Simulation summary

crystal; symmetry; case; method; remark; result; experiment
In2NSb; P-4m2; -; PW91; doubtful; DOS near EF (about ±0.2 eV) 0.389 states/eV per atom; -
LiAlO2; P41212; -; optB88-vdW; -; ΔHf -2.99 eV atom⁻¹; formation enthalpy -1188.7 kJ/mol (γ, 298.15 K, solution calorimetry)
CaMnF4; I4/mcm; -; PBEsol+U; -; maximum site-projected spin moment 4.725 μB; -
T2-phase sodium niobium oxide; -; -; GGA-PBE; doubtful; hole conductivity effective mass (directional harmonic mean) 1.700 m_e; -
Mo2RuSi6; P-3m1; using the RuCo2Si6 cell parameters; rSCAN; -; DOS near EF (about ±0.2 eV) 0.589 states/eV per atom; -
PtHfSe4; C2/m; ε_biax = -0.8% in the (100) plane; r2SCAN+D3(BJ); -; "maximum first-shell bond length around platinum 2.555 Å; εzz (z normal to the (100) plane) 0.642 %"; -
MgSn5O6; P4mm; ε_biax = +0.75% in the (001) plane; r2SCAN+D3(BJ); -; volume 17.4 Å³ per atom; -
alpha-gallium(III) nitride; -; -; GGA-PBE; -; "elastic constant C33 353.5 GPa; elastic constant C44 88.92 GPa; Poisson's ratio (Hill) 0.249; Vickers hardness predicted by an empirical model 15.65 GPa; polycrystalline longitudinal elastic wave velocity vl 7.247 km/s; polycrystalline transverse sound velocity 4.188 km/s"; C33 398 GPa (wurtzite), C44 105 GPa (298 K), Poisson's ratio 0.183 (298 K), nanoindentation hardness 15.5 GPa (wurtzite, 300 K), longitudinal speed of sound 8 km/s (wurtzite), transverse speed of sound 4.444 km/s (single crystal, average of measured single-crystal elastic constants)
ZnMgO2; P3m1; -; GGA-PBEsol; -; me* 0.28 m_e; -
HfNb2TiO8; Pm; at 4 GPa; GGA-PBEsol; -; volume 11.3 Å³ per atom; -
BaPbTi2O6; I4mm; -; MACE-MPA-0 (machine-learned potential); -; ΔHf -2.85 eV atom⁻¹; -
chalcopyrite cadmium silicon arsenide; -; -; AM05; without LO-TO splitting; highest Γ-point phonon frequency 386 1/cm; -